Computed values

* AlWMoNi (F-43m): DFT-PBEsol volume 14.0 Å³/atom
* B1 SrTe: GW (G₀W₀@PBE) theoretical minimum direct energy gap 3.559 eV [measured: smallest direct gap 3.6 eV (optical spectroscopy)]
* antifluorite Na$_{2}$Te: rev-vdW-DF2 volume 31.9 Å³/atom [measured: volume 32.42 Å³/atom (diffraction)]
* NiAs-type ScTe: RPBE volume 26.4 Å³/atom
* α-Li$_{2}$O, +1.2% biaxial strain in the (111) plane: GW (G₀W₀@PBEsol) theoretical band gap E$_{g}$ 7.27 eV [measured: unstrained Li2O (Fm-3m): band gap 8.0 eV (single crystal)]
* Al$_{2}$BP$_{3}$ (No. 119), +0.5% uniaxial strain along [100]: DFT (LDA) m$_{e}$* 0.33 mₑ
* ordered Ba$_{0.75}$Ca$_{0.25}$S (No. 221): DFT-PBE volume 31.3 Å³/atom
* Ti$_{2}$InC MAX phase, -1% biaxial strain in the (0001) plane: DFT-PBEsol electron-phonon resistivity at 300 K 11.4 micro-ohm cm [measured: unstrained Ti2InC (P63/mmc): resistivity 20 μΩ cm (300 K)]
* BaAlGa (No. 187): DFT-PBE (remark: without LO-TO splitting) ω$_{max}$(Γ) 258 cm-1
* LuPd3 (Pm-3m): rev-vdW-DF2 volume 16.7 Å³/atom [measured: volume 16.43 Å³/atom (diffraction)]
* A15 V3Si (Pm-3n): DFT-PBEsol E$_{f}$ -0.52 eV per atom [measured: formation enthalpy -37 kcal/mol (A15, 298 K)]
* fluorite-type PtGa$_{2}$, +1.12% shear strain between [110] and [001]: DFT-PBE (remark: without LO-TO splitting) ω$_{max}$(Γ) 161 cm-1
* HfZrCAs (No. 156): RPBE N(E) within ~0.2 eV of E$_{F}$ 0.680 states/eV per atom, mean Fermi speed 2.967 10⁵ m/s
* rock salt RbF: HSE06@PBE theoretical band gap E$_{g}$ 7.82 eV [measured: band gap 10.0 eV (cubic NaCl)]
* BP (No. 216), on the lattice of BAs: DFT-HSE06 theoretical band gap E$_{g}$ 2.18 eV [measured: unstrained BP (F-43m): band gap 2.0 eV (300 K)]
* B2NP (Cm): GFN1-xTB (tight binding) theoretical band gap E$_{g}$ 0.00 eV